First-principles data

| Compound | Space group | Case | Method | Remark | Result | experimental value |
|---|---|---|---|---|---|---|
| Na4Al4As3P | P1 | - | DFT-r2SCAN | - | calculated lowest direct bandgap 0.963 eV | - |
| CsMg4SbAs2 | P4/mmm | - | DFT-HSE06 | - | calculated lowest direct bandgap 1.601 eV; harmonic average of the effective mass of holes over crystal directions 1.145 m_0 | - |
| Ag2HgGeSe4 | Pmn21 | - | DFT-HSE06 | - | calculated lowest direct bandgap 0.592 eV | - |
| barium diphosphate | C2/m | - | DFT-HSE06 | - | calculated lowest direct bandgap 6.739 eV | - |
| C5H3I2N | Fmm2 | pressurized to 1 GPa | PBEsol0 | - | calculated lowest direct bandgap 5.066 eV | - |
| Li3PTe2S2 | Pc | - | DFT-HSE06 | - | calculated lowest direct bandgap 2.156 eV | - |
| Mg2C3 | Pnnm | +2% biaxial strain in the (001) plane | DFT-HSE06 | - | calculated lowest direct bandgap 3.245 eV; harmonic average of the effective mass of holes over crystal directions 1.145 m_0; strain energy 6.481 meV per atom; mean in-plane normal stress in the tension-positive convention 4.189 GPa | - |
| potassium lead tribromide | R-3c | - | DD-RSH-CAM | - | calculated lowest direct bandgap 3.880 eV | - |
| Ag2HgGeS2Se2 | Fmm2 | - | GW (G₀W₀@r2SCAN) | - | calculated lowest direct bandgap 0.691 eV | - |
| AlBrI2 | P-1 | - | SCAN0 | - | calculated lowest direct bandgap 5.293 eV | - |
| AgZnTaO4 | I-4 | - | DFT-HSE06 | - | calculated lowest direct bandgap 4.244 eV | - |
| C8H12N4 | P-1 | - | HSE06+D3(BJ) | - | calculated lowest direct bandgap 4.949 eV | - |
| ordered In0.5Ga0.5P | P3m1 | -0.75% isotropic strain within the (0001) plane | DFT-HSE06 | - | calculated lowest direct bandgap 1.524 eV | unstrained In0.5Ga0.5P (alloy, F-43m): band gap = 1.9 eV (295 K) |
| W2CrSe4Te2 | P3m1 | +0.75% isotropic strain within the (0001) plane | mTASK | - | calculated lowest direct bandgap 0.686 eV | - |
| Ga2Hf2O7 | C2/m | - | DFT-HSE06 | - | calculated lowest direct bandgap 4.556 eV; harmonic average of the effective mass of holes over crystal directions 1.713 m_0 | - |
| PbMg2Se2Te | Immm | ε = +2.25% along [001], all other strain components zero | B3PW91 | - | calculated lowest direct bandgap 2.080 eV | - |
| C22H18O2 | P-1 | pressurized to 4 GPa | rVV10 | - | calculated lowest direct bandgap 1.859 eV | - |
| MoW3SSe7 | Cm | - | DFT (LDA) | - | calculated lowest direct bandgap 1.405 eV | - |
| sulphur | Pnnm | -1.5% isotropic strain within the (001) plane | r2SCANh | - | calculated lowest direct bandgap 3.159 eV | - |
| Zn3Al2S5Se | R3 | +1% biaxial strain in the (0001) plane | revPBE0 | - | calculated lowest direct bandgap 4.120 eV; median photon energy of the optical transitions 8.222 eV | - |
| GaBP2 | P3m1 | - | evGW0@r2SCAN | - | calculated lowest direct bandgap 1.443 eV | - |
| B4PAsSb2 | Amm2 | at 1 GPa | DFT-r2SCAN | - | calculated lowest direct bandgap 0.854 eV | - |
| PbAu2SiSe4 | I222 | - | optB88-vdW | doubtful: it relaxed to a cell whose proportions differ from the given one's by over 8% | calculated lowest direct bandgap 1.056 eV | - |
| ZrTiGe2O8 | I-4 | - | DD-r2SCANH | - | calculated lowest direct bandgap 4.957 eV | - |
| Ba3Y2MoO9 | P-3m1 | - | GW (G₀W₀@r2SCAN) | - | calculated lowest direct bandgap 3.759 eV | - |
| HfZr2Pt4Bi4 | I-42m | - | DFT-HSE06 | doubtful: two programs disagree under PBEsol | calculated lowest direct bandgap 1.143 eV | - |
| C10H6Br6N2O2 | P-1 | - | HSE06+D3(BJ) | - | calculated lowest direct bandgap 3.111 eV | - |
| Ge5SSe2Te2 | R-3m | at 1 GPa | DFT-r2SCAN | doubtful: the gap is so narrow that the bands may be crossed or inverted | calculated lowest direct bandgap 0.184 eV | - |
| In3GaAl2As6 | Cm | +2.4% isotropic strain within the (001) plane | r2SCANh | - | calculated lowest direct bandgap 1.009 eV; median photon energy of the optical transitions 4.457 eV | - |
| Mg2PbZnTe4 | Pm | same cell size and shape as Mg2HgZnTe4 | DFT-HSE06 | - | calculated lowest direct bandgap 1.863 eV; harmonic average of the effective mass of holes over crystal directions 0.388 m_0 | - |
| BiInTe3 | R3m | - | TASK | - | calculated lowest direct bandgap 1.506 eV | - |
| In4GaAs5 | I-4 | - | DFT-HSE06 | - | calculated lowest direct bandgap 0.523 eV | In0.8Ga0.2As (alloy, zinc blende, F-43m): band gap = 0.56 eV (film, 77 K, photoluminescence) |